DFT results

According to DFT-LDA, trigonal niobium disulfide (P-3m1, no. 164) has a near-Fermi-level density of states (DOS, window half-width ≈ 0.2 eV) of 0.516 states/eV per atom and a mean Fermi velocity ⟨vF⟩ of 5.095 10⁵ m/s. According to r2SCAN+SOC, InBN2 (R3m) has a calculated min. direct gap of 1.164 eV. At the DFT-LDA level, trigonal ordered In0.75Ga0.25N (P3m1, no. 156) shows a V/N of 14.3 Å³/atom. According to SevenNet-0+D3(BJ) (machine-learned potential), LaAlO3 (I4/mcm) has a V/N of 10.9 Å³/atom. In experiments on LaAlO3 (Pm-3m), the volume is 11.08 Å³/atom (diffraction).